DFT (PBEsol) run on orthorhombic Pb2HfTiO6 in Pmm2, no. 25 finished: cell length a = 4.013 Å, b-axis lattice constant = 7.930 Å, lattice parameter c = 4.213 Å, D_calc = 9.124 g/cc, average nearest-neighbor distance = 2.036 Å, mean interatomic distance between hafnium and its 6 nearest neighbouring atoms = 2.076 Å
r2SCAN+rVV10 run on PbS, Va_Pb⁰ center in a sheet, simulation box of 36 atoms finished: vacuum work function = 4.93 eV
DFT (PBEsol) run on trigonal LiCaAlF6 in P312, no. 149 finished: cell volume per atom = 11.6 Å³ per atom; vs measured: LiCaAlF6 (P-31c): volume 11.57 Å³/atom (diffraction)
DFT (r2SCAN) run on tetragonal MgCu in P4mm, no. 99, Va_Cu⁰ center (14-fold site), Cu-rich environment, 24 atoms per supercell (remark: doubtful: it includes the strain energy of another functional's geometry) finished: E_form = 0.86 eV
SCAN run on (11-20) trigonal Ga2AlPAs2 surface in P3m1, no. 156, film thickness 8.0 Å finished: theoretical min. direct gap = 1.761 eV
DFT (PBEsol) run on monoclinic Pd3Pt2NiGe3 in Pm, no. 6 finished: mean density of states in a window of roughly ±0.4 eV centred on EF = 0.263 states/eV per atom
DFT (PBEsol) run on (111) fluorite-type Al2Au surface, film thickness 17.3 Å finished: theoretical energy gap = 0.00 eV; vs measured: bulk Al2Au (Fm-3m): band gap 0 eV (a metal, no gap)
PBE+D3 run on (11-20) trigonal Al3PAs2 surface in P3m1, no. 156, film thickness 4.0 Å finished: theoretical min. direct gap = 2.218 eV
PBE0@PBE run on orthorhombic WMoTe4 in Pmma, no. 51, sheet, 2-layer stack finished: theoretical min. direct gap = 2.133 eV
hybrid DFT (HSE06) run on CdI2-type SnSe2 finished: theoretical energy gap = 0.94 eV; vs measured: band gap 1.0 eV
DFT (LDA) run on CdMgZn4Se6 in P3m1 finished: cell volume per atom = 23.0 Å³ per atom
LAK run on monoclinic Hf2Ti3NbN6 in C2/m, no. 12 finished: mean density of states in a window of roughly ±0.4 eV centred on EF = 0.402 states/eV per atom
MACE-MPA-0 (machine-learned potential) run on monoclinic YNbO4 in P2_1, no. 4 finished: cell volume per atom = 12.5 Å³ per atom; vs measured: YNbO4 (C2/c): volume 12.22 Å³/atom (diffraction)
r2SCAN+D3(BJ) run on trigonal MgCd2Cl6 in P-31m, no. 162 (remark: doubtful) finished: hole eff. mass (directional harmonic avg.) = 1.437 mₑ
DFT (PBE) run on MgCd2ZnS2O2 in Amm2, (110) surface, 8.7 Å film finished: surface formation energy = 0.64 J m⁻²
DFT (PBEsol) run on Zr3TiPd4Sn4 in P-43m finished: E_form = -0.78 eV per atom
PET-MAD-S 1.6+D3(BJ) (machine-learned potential) run on HfZrI8 in P2 finished: bulk elastic modulus = 12 GPa
PW91 run on (11-20) trigonal Ge3Si2C3 surface in P3m1, no. 156, film thickness 4.9 Å (remark: doubtful: it includes the strain energy of another functional's geometry) finished: surface formation energy = 1.00 J m⁻²
PET-OMAD-S (machine-learned potential) run on IrCu7 in P4/mmm, neutral Cu vacancy (site 2 of 4), 32-atom cell, Cu-rich finished: E_form = 1.63 eV
DFT (PBE) run on (001) rock-salt SrTe surface in Fm-3m, no. 225, film thickness 13.4 Å (remark: doubtful: it includes the strain energy of another functional's geometry) finished: surface formation energy = 0.28 J m⁻²
WC run on L12 PdCu3 in Pm-3m (remark: doubtful: it includes the strain energy of another functional's geometry) finished: E_form = -0.09 eV per atom
DFT (PBEsol) run on (010) orthorhombic Mg2SnO4 surface in Pbam, no. 55, film thickness 9.8 Å finished: theoretical energy gap = 3.04 eV
DFT (PBE) run on rhombohedral Fe2Co3NiO8 in R-3m, no. 166 (remark: doubtful) finished: mixing energy relative to FeNi2O4 and FeCo2O4 in the Fd-3m structure = -22.00 meV per atom
BLYP run on TiPdSi2 in P21/m, (010) surface, 3.5 Å film finished: mean density of states in a window of roughly ±0.2 eV centred on EF = 0.747 states/eV per atom
DFT (PBE) run on orthorhombic Ag6AlSn in Pmm2, no. 25, Va_Ag⁰ center (site 3 of 4), simulation box of 32 atoms finished: mean density of states in a window of roughly ±0.4 eV centred on EF = 0.307 states/eV per atom
PBE+D3(BJ) run on monoclinic TaWS2Se2 in Cm, no. 8, sheet, 1 layer thick finished: E_form = -0.74 eV per atom
DFT (PBEsol) run on tetragonal TaWMo10 in I4/mmm, no. 139 finished: D_calc = 11.79 g/cc, average nearest-neighbor distance = 2.717 Å, cell length a = 4.447 Å, lattice parameter c = 18.86 Å, mean interatomic distance between tungsten and its 8 nearest neighbouring atoms = 2.738 Å, mean interatomic distance between tantalum and its 8 nearest neighbouring atoms = 2.738 Å
DFT (PBEsol) run on NiFe, (101) film, about 10 Å thick ({111} on the underlying cubic axes), with Ru for the outermost Fe finished: net spin moment = 1.22 μ_B/atom
HSE06@PBE run on zinc-blende GaAs in F-43m, (110) surface, 4.1 Å film finished: E_vac − E_VBM = 5.62 eV; vs measured: ionisation energy 5.5 eV (zinc blende, single crystal, (110) face, cleaved in UHV)
DFT (LDA) run on monoclinic YSc2AlN4 in P2/m, no. 10, Va_Al⁰ center, 32-atom cell, chemical potentials of the pure elements finished: E_form = 6.89 eV
DFT (PBEsol) run on InAlSb2 in R3m, (11-20) surface, 8.9 Å film finished: electron affinity (EA) = 3.85 eV
DFT (PBE) run on LaY in R3m, (11-20) surface, 7.4 Å film finished: mean density of states in a window of roughly ±0.2 eV centred on EF = 1.694 states/eV per atom